As₅B₄Ga (#8)
functional: HSE06
calculated band gap: 1.15 eV

Ca₂MoO₅ (#5), under 6 GPa
functional: HSE06
calculated smallest direct gap: 4.695 eV

Na2MgHgF6 (R3)
functional: LDA
hole mass (harmonic mean over directions): 4.405 m_e
shear modulus (Hill average): 22.01 GPa
Young's modulus (Hill average): 59.71 GPa
elastic constant C11: 110.6 GPa
elastic constant C12: 66.03 GPa

Ag₂Se₂Sr (#139)
functional: r²SCAN
remark: without LO-TO splitting
highest zone-center phonon frequency: 170 cm-1

AgCu₂S₄Sb (#121)
functional: LDA
remark: without LO-TO splitting
highest zone-center phonon frequency: 317 cm-1

In₃La₄Ni (#25)
functional: r²SCAN
density of states within about 0.2 eV of the Fermi level: 0.895 states/eV per atom

Cl₂HK (#15)
functional: r2SCAN+D3(BJ)-ATM
remark: without LO-TO splitting
highest zone-center phonon frequency: 961 cm-1

Zr2MnRh (P4/mmm)
functional: vdW-DF-cx
density of states within about 0.4 eV of the Fermi level: 0.516 states/eV per atom

YSi2 (P6/mmm), +1.2% uniaxial strain along [1-100]
functional: HSE06
volume: 18.8 Å³/atom
experiment: unstrained YSi2 (P6/mmm): volume 17.71 Å³/atom (diffraction)

MgPb₂SnTe₄ (#160)
functional: HSE06
remark: without LO-TO splitting
highest zone-center phonon frequency: 199 cm-1

C₂HfTa₂V (#6)
functional: PET-OMAD-S (machine-learned potential)
formation energy: -0.59 eV/atom

LN (#99)
functional: SCAN
volume: 12.8 Å³/atom
experiment: LiNbO3 (R3c): volume 10.63 Å³/atom (293 K, diffraction)

BiO₆SbSr₂ (#148), under 2 GPa
functional: PBEsol
lowest optical phonon at the zone centre (negative if imaginary): 72.40 cm⁻¹
mean electronic relative permittivity: 5.107
long-wavelength refractive index (mean over directions): 2.260
birefringence (extraordinary less ordinary index): -0.102

wurtzite cadmium selenide (#186), (101̄0) in-plane biaxial strain of -2%
functional: r²SCAN
lowest optical phonon at the zone centre (negative if imaginary): 31.12 cm⁻¹

BaMg2Au2 (I4/mmm)
functional: r2SCAN+SOC
formation energy: -0.66 eV/atom

Cl₄Cs₂I₂Sn (#139)
functional: LDA
mean electron effective mass: 0.27 m_e

GaInS₄Zn (#82)
functional: evGW@r2SCAN
calculated band gap: 3.68 eV

CuLaO (#129), at the lattice parameters of LaAuO
functional: HSE06
calculated band gap: 0.00 eV

Au₃Bi₂CsRb₂ (#166)
functional: SCAN
hole mass (harmonic mean over directions): 0.359 m_e

yttrium dialuminide (#194)
functional: PBEsol
volume: 19.9 Å³/atom

F₆LaW (#225), at the lattice parameters of ScWF₆
functional: HSE06
density of states within about 0.2 eV of the Fermi level: 1.198 states/eV per atom

Al₂InN₃Ti₆ (#12)
functional: HSE06
calculated band gap: 0.00 eV

Hf₂S₃Se₃Zr (#156), under 1 GPa
functional: r2SCAN+D3(BJ)
volume: 23.2 Å³/atom

InKO₂ (#194)
functional: r2SCAN+D3(BJ)-ATM
remark: without LO-TO splitting
highest zone-center phonon frequency: 520 cm-1